Computed values

Q: What does HSE06 hybrid DFT give for Tl₄WO₅ (Cc)?
A: The calculated lowest direct bandgap is 2.96 eV.

Task: estimate the r2SCAN meta-GGA result for NaSb₃O₈ (I222).
Answer: calculated lowest direct bandgap 1.72 eV

Q: What does HSE06 hybrid DFT give for BaSrAgSb (F4̄3m)?
A: The calculated lowest direct bandgap is 0.87 eV.

Q: What does r2SCAN+rVV10 give for Cu₁₃Ti₅Se₁₆ (Fmm2)?
A: The calculated lowest direct bandgap is 0.68 eV.

Q: What does r2SCAN0 give for Rb2LiAlF6 (R-3m)?
A: The calculated lowest direct bandgap is 11.30 eV, the ρ_calc is 4.00 g/cm3 and the signed distance to the hull of all other phases (positive above) is -20 meV atom⁻¹.

Q: What does r2SCAN meta-GGA give for Cs₂Zn₃N₂S (P2₁)?
A: The calculated lowest direct bandgap is 0.60 eV.

Task: estimate the HSE06 hybrid DFT result for Ag₂BiSbS₄ (R3̄m).
Answer: calculated lowest direct bandgap 1.21 eV

Task: estimate the HSE06 hybrid DFT result for PdCl₂ (P4₂/m).
Answer: calculated lowest direct bandgap 2.38 eV

Task: estimate the r2SCAN+U result for LiCo₂F₆ (P312).
Answer: calculated lowest direct bandgap 1.66 eV

Task: estimate the HSE06 hybrid DFT result for In₂Se₃ (P3̄m1).
Answer: calculated lowest direct bandgap 1.16 eV
As measured, In2Se3 (phase not stated) has a smallest direct gap of 1.42 eV (direct).

Task: estimate the HSE06 hybrid DFT result for Hf₂SbO₆ (P1̄).
Answer: calculated lowest direct bandgap 3.33 eV

Task: estimate the r2SCAN meta-GGA result for NaEuGaS₃ (C2/m).
Answer: calculated lowest direct bandgap 0.31 eV

Q: What does HSE06 hybrid DFT give for Lu5Ga3O12 (P-1)?
A: The calculated lowest direct bandgap is 5.57 eV and the ρ_calc is 9.32 g/cm3.

Task: estimate the DFT (PBE) result for GaCrSe3 (Fddd).
Answer: calculated lowest direct bandgap 0.65 eV

Task: estimate the HSE06 hybrid DFT result for h-BN (P6₃/mmc).
Answer: calculated lowest direct bandgap 5.92 eV
As measured, BN (hexagonal (layered), P63/mmc) has a smallest direct gap of 6.42 eV (film, 300 K, photocurrent excitation spectroscopy).

Q: What does HSE06 hybrid DFT give for N₂O₆I₂ (C2)?
A: The calculated lowest direct bandgap is 3.19 eV.

Task: estimate the r2SCANh result for LuY₃W₂O₁₂ (P2/c).
Answer: calculated lowest direct bandgap 4.56 eV, calculated Eg (with SOC) 4.45 eV, ρ_calc 7.55 g/cm3 and signed distance to the hull of all other phases (positive above) -1 meV atom⁻¹

Q: What does HSE06 hybrid DFT give for LiLaS₂ (P3m1)?
A: The calculated lowest direct bandgap is 4.03 eV.

Q: What does HSE06 hybrid DFT give for Li₂FeGaO₄ (I4̄2m)?
A: The calculated lowest direct bandgap is 4.25 eV and the ρ_calc is 3.91 g/cm3.

Task: estimate the HSE06 hybrid DFT result for SrAgSF (P4/nmm).
Answer: calculated lowest direct bandgap 2.28 eV, ρ_calc 5.38 g/cm3 and signed distance to the hull of all other phases (positive above) 5 meV atom⁻¹

Task: estimate the HSE06 hybrid DFT result for GaRh₃Se₅ (Pmn2₁).
Answer: calculated lowest direct bandgap 0.77 eV

Task: estimate the HSE06 hybrid DFT result for NaGaSe₂S₂ (P1).
Answer: calculated lowest direct bandgap 2.35 eV

Task: estimate the HSE06 hybrid DFT result for S₂N₂ (P2₁/c).
Answer: calculated lowest direct bandgap 3.89 eV

Task: estimate the r2SCANh result for SrBi2O6 (P-31m).
Answer: calculated lowest direct bandgap 2.86 eV, calculated Eg (with SOC) 2.70 eV, ρ_calc 7.01 g/cm3 and signed distance to the hull of all other phases (positive above) 27 meV atom⁻¹
Measurements on SrBi2O6 (P-31m) find an optical gap of 2.0 eV (diffuse reflectance).